First-principles data

Compound; Space group; Case; Method; Remark; Result; measured
GaCuHf; Pnma; constrained to the HfCuSi lattice; r2SCAN; -; "reflectance at 589 nm 50.83 %; refractive index at 589 nm 2.759; extinction coefficient at 589 nm 2.884; refractive index at 193 nm 2.013; extinction coefficient at 193 nm 2.305"; -
GeTe₂; I4/mcm; -; LDA+SOC; -; density of states within about 0.2 eV of the Fermi level 0.312 states/eV per atom; -
AlLiSe₂; Fdd2; -; HSE06; -; median energy of the optical transitions 7.327 eV; -
Sc5Ag4Sn; P4/mmm; -; PET-OMat-S (machine-learned potential); -; formation energy -0.3 eV per atom; -
AuCuPS4; I-4; -; mBEEF; doubtful: it includes the strain energy of another functional's geometry; formation energy -0.2 eV per atom; -
PtRh₃Y₄; P4/mmm; (110)-plane biaxial strain: +3%; HSE06; -; density of states within about 0.2 eV of the Fermi level 0.341 states/eV per atom; -
Sn₃Co₈Cr₄Si; R3̄m; -; SevenNet-l3i5 (machine-learned potential); -; lowest optical phonon at the zone centre (negative if imaginary) -42.09 cm⁻¹; -
Al₂CoSO₈; Cmmm; (001)-plane biaxial strain: -0.8%; HSE06; -; "lattice constant a 5.817 Å; lattice constant b 6.180 Å; lattice constant c 5.500 Å; density 4.585 g/cm³; mean distance to the nearest neighbour 1.705 Å; shortest distance from Al to its first shell of neighbours 1.803 Å"; -
BiLiS; P2₁/m; -; rev-vdW-DF2; -; lowest optical phonon at the zone centre (negative if imaginary) 15.57 cm⁻¹; -
cubic SnSrO₃; Pm3̄m; (111)-plane biaxial strain: +1.5%; r2SCAN; -; "hole mass (harmonic mean over directions) 1.040 m_e; energy relative to the unstrained cell 5.537 meV/atom; mean in-plane stress, positive in tension 4.607 GPa"; -
IrRh5Al8; P2/m; +1.5% biaxial strain in the (001) plane; r2SCAN; -; "longest distance from Al to its first shell of neighbours 3.112 Å; strain normal to the (001) plane -1.233 %"; -
Cu₃AsS₄; P4̄3m; uniaxially strained by +2% along [001]; HSE06; -; calculated band gap 0.0 eV; unstrained Cu3AsS4 (Pmn21): band gap 1.24 eV
C₂₄H₁₀F₂₄N₁₀Rh₂; P1̄; under an applied pressure of 0.5 GPa; HSE06+D3(BJ); doubtful: the cell isn't fully relaxed; calculated band gap 4.5 eV; -
MgNa₂H₄; I4/mmm; -; AFQMC; -; cohesive energy 2.176 eV/atom; -
SnInAs; I4mm; -; PBEsol; -; lowest optical phonon at the zone centre (negative if imaginary) 57.09 cm⁻¹; -
CaGaAsO; P63mc; +0.75% shear strain between [0001] and [1-100]; HSE06; -; "calculated smallest direct gap 2.486 eV; hole mass (harmonic mean over directions) 0.229 m_e; energy relative to the unstrained cell 0.104 meV/atom; shear stress 0.228 GPa"; -
HgCd₄Te₂Se₃; Cm; -; B1WC; -; calculated smallest direct gap 0.589 eV; -
Al₂HgTe₄; P4̄2m; -; LDA; -; "elastic constant C33 49.89 GPa; elastic constant C44 21.29 GPa; Poisson's ratio (Hill average) 0.296; longitudinal speed of sound in a polycrystal 3.213 km/s; transverse speed of sound in a polycrystal 1.730 km/s; elastic Debye temperature 183.8 K"; -
V₂Se₃; R3̄; -; LDA; -; "density of states within about 0.2 eV of the Fermi level 0.674 states/eV per atom; spin polarisation near the Fermi level 18.14 %; largest spin moment on one atom 1.393 μB"; -
Nb₂CuSb₃; P4̄m2; -; PBEsol+DMFT; -; "largest lasting moment of a d shell in the paramagnet 0.165 μB; largest instantaneous moment of a d shell 1.767 μB; mass enhancement of the quasiparticles 1.135"; -
S; C2/c; -; rev-vdW-DF2; -; mean electron effective mass 0.39 electron masses; -
BiAg₈Ca₂Sb; P4̄m2; -; HSE06; -; formation energy -0.3 eV per atom; -
orthorhombic SiS₂; -; uniaxially strained by +1% along [001]; HSE06+D3; -; mean transverse strain -0.092 %; -
GaTlSSe; P3m1; uniaxially strained by +1.5% along [11̄00]; r²SCAN+D3(BJ); -; "energy relative to the unstrained cell 1.110 meV/atom; uniaxial stress, positive in tension 0.939 GPa"; -